With HSE06, we obtain for orthorhombic Hg2ZnTe3 (Immm) (remark: doubtful: it includes the strain energy of another functional's geometry) an enthalpy of formation of -0.12 eV per atom.
With WC, we obtain for monoclinic LaAu2AlO4 (C2/m) a calculated band gap of 1.25 eV.
Calculations on SrCu2GeSb2 (P-3m1) (-1% biaxial strain in the (0001) plane) with PBEsol yield a cell volume per atom of 21.7 Å³/atom.
Calculations on PdS (P63/mmc) (-2% biaxial strain in the (0001) plane) with r2SCAN yield a density of states within about 0.2 eV of the Fermi energy of 0.494 states/eV per atom, a strain-induced change in total energy of 6.244 meV atom⁻¹ and a half-trace of the in-plane stress tensor (compression negative) of -3.116 GPa.
Calculations on orthorhombic InAl4P4N (Imm2) with SevenNet-l3i5 (machine-learned potential) (remark: without LO-TO splitting) yield a highest Γ-point phonon frequency of 455 cm-1.
Calculations on cubic Sc2Ru6B (Fm-3m) with PBEsol yield an enthalpy of formation of -0.21 eV per atom.
Calculations on orthorhombic Co6Zn3Al2Ga (Cmmm) with PET-OMat-S (machine-learned potential) yield a bulk modulus of 166 GPa.
Calculations on triclinic C11H17NO3 (P1) (ε_[001] = +1.5%, uniaxial) with r2SCAN+D3(BJ) (remark: doubtful) yield an effective mass of electrons of 4.91 m_e.
Calculations on beta-tantalum heminitride (ε_[1-100] = -1.2%, uniaxial) with HSE06 yield a cell volume per atom of 13.1 Å³/atom.
With MS2, we obtain for orthorhombic Mg2MnSe3 (Imm2) (under an applied pressure of 2 GPa) (remark: doubtful) a hole effective mass (harmonic mean over directions) of 0.527 m_e.
Measurements on AgGaSe2 (I-42d) find a volume of 24.26 Å³/atom (diffraction). With PBEsol, we obtain for AgGaSe2 (Pmn21) a cell volume per atom of 24.6 Å³/atom.
With HISS, we obtain for LiHf2Cl6 (P-31m) (at 2 GPa) a calculated band gap of 0.00 eV.